Computed values

[SCAN+rVV10] CdMg3S3Te [R3m, No. 160], -0.5% uniaxial deformation along [11-20]: average volume per atom = 25.3 A^3/atom
[r2SCAN+rVV10] intermetallic ScRh2Ni [P4/mmm, No. 123]: average volume per atom = 13.9 A^3/atom
[SevenNet-l3i5 (machine-learned potential)] Mn2Mo [Fmmm]: average volume per atom = 12.7 A^3/atom
[rigid-ion Morse (force field)] Ba4Sn3O10 (barium tin oxide) [I4/mmm, No. 139]: average volume per atom = 15.0 A^3/atom
[r2SCAN] AgInI4 (silver indium iodide) [I-4, No. 82], 3 GPa: average volume per atom = 35.6 A^3/atom
[PBEsol] PNO [Cc], -1.5% biaxial strain in the (001) plane: average volume per atom = 12.4 A^3/atom
[GFN1-xTB (tight binding)] ordered InP0.75As0.25 [P3m1, No. 156], +1.6% uniaxial deformation along [0001]: average volume per atom = 27.1 A^3/atom
[PBEsol] In2Ga3N3Sb2 [R3m]: average volume per atom = 18.0 A^3/atom
[HSE06] AsGa2In2P3 [Pmm2, No. 25]: average volume per atom = 23.6 A^3/atom
[LDA] Mn6N (manganese nitride) [P-31m, No. 162]: average volume per atom = 9.5 A^3/atom
[PBEsol] intermetallic Nb6MoZn [I4/mmm, No. 139]: average volume per atom = 16.8 A^3/atom
[sX-LDA] antiperovskite IK3O: average volume per atom = 27.5 A^3/atom [experimental value: volume 29.49 Å³/atom (diffraction)]
[PBEsol] ordered W0.5Mo0.5Pt [P4/mmm, No. 123]: average volume per atom = 15.0 A^3/atom
[PBEsol] Lu2O3 [Pnma]: average volume per atom = 11.7 A^3/atom [experimental value: Lu2O3 (I213): volume 14.02 Å³/atom (diffraction)]
[LDA] CuCrSe2 [R3m], at 5 GPa: average volume per atom = 17.1 A^3/atom [experimental value: CuCrSe2 (R3m) at ambient pressure: volume 18.89 Å³/atom (diffraction)]
[PBEsol] AsCdNTh [R-3m, No. 166]: average volume per atom = 20.2 A^3/atom